PbSnS2 [Pmc21, #26]
functional: r²SCAN+rVV10
mean electron mass: 0.24 electron masses

SrGa2O4 [P21]
functional: r2SCAN
mean electron mass: 0.38 electron masses

alpha-germanium selenide [Pnma, #62]
functional: r2SCAN
mean electron mass: 0.20 electron masses

Zn4In2O7 [P63/mmc, #194]
functional: r2SCAN
mean electron mass: 0.22 electron masses

BaPb4Se5 [I4/m, #87]
functional: r²SCAN+rVV10
mean electron mass: 0.28 electron masses

BaAg2Se2 [I41/amd, #141]
functional: r²SCAN+rVV10
mean electron mass: 0.43 electron masses

MgZrN2 [P-6m2, #187]
functional: r²SCAN+rVV10
mean electron mass: 0.54 electron masses

LuSnSbO6 [P312]
functional: r2SCAN
mean electron mass: 0.36 electron masses

Mn2SeS [Pmmn, #59]
functional: r2SCAN
mean electron mass: 0.87 electron masses

Hg7As6O18 [R32, #155]
functional: r2SCAN
mean electron mass: 0.21 electron masses

Cd2SnO4 (cadmium stannate) [Pbam, #55]
functional: r2SCAN
mean electron mass: 0.19 electron masses
expt.: Cd2SnO4 (alloy, Fd-3m): electron mass = 0.33 m_e (film, conductivity)

Rb2SnO3 (rubidium stannate) [Cmc21, #36]
functional: r2SCAN
mean electron mass: 0.42 electron masses

BaZnSnS4 [I-4, #82]
functional: r2SCAN
mean electron mass: 0.53 electron masses

Ga4Al2O9 [C2/m]
functional: r2SCAN
mean electron mass: 0.34 electron masses

tetragonal lead titanate
functional: r²SCAN+rVV10
mean electron mass: 0.92 electron masses

LaMg2I7 [Cmcm]
functional: r2SCAN
mean electron mass: 1.17 electron masses

CuSiBO4 [I-4, #82]
functional: r2SCAN
mean electron mass: 0.51 electron masses

LiHf2N3 [Cmce, #64]
functional: r2SCAN
mean electron mass: 0.28 electron masses

cubic calcium titanate
functional: r2SCAN
mean electron mass: 0.66 electron masses

Tl5S2I [P4/mbm, #127]
functional: r²SCAN+rVV10
mean electron mass: 0.23 electron masses

BeAlWN3 [P3m1]
functional: r2SCAN
mean electron mass: 0.53 electron masses

HgMoO4 (mercury(II) molybdate) [I41/a, #88]
functional: r2SCAN
mean electron mass: 0.61 electron masses

BaIn2W2O8 [R-3m, #166]
functional: r2SCAN
mean electron mass: 1.39 electron masses

Cs3Sb2I9 (cesium antimony iodide) [P-3m1, #164]
functional: r²SCAN+rVV10
mean electron mass: 0.28 electron masses

α-zirconium nitride chloride
functional: r2SCAN
mean electron mass: 0.58 electron masses

GaAcO3 [R-3c]
functional: r2SCAN
mean electron mass: 0.32 electron masses

SrIn2P2 [R-3m, #166]
functional: r2SCAN
mean electron mass: 0.11 electron masses

scheelite-type hafnium silicate
functional: r2SCAN
mean electron mass: 5.34 electron masses

Tl3OBr [P63/mmc, #194]
functional: r²SCAN+rVV10
mean electron mass: 0.28 electron masses

chalcopyrite AgFeSe2 [I-42d, #122]
functional: r2SCAN
mean electron mass: 1.72 electron masses

YZn3N3 [P63/m, #176]
functional: r2SCAN
mean electron mass: 0.26 electron masses

RbLiHfSe3 [Cmcm, #63]
functional: r²SCAN+rVV10
mean electron mass: 0.54 electron masses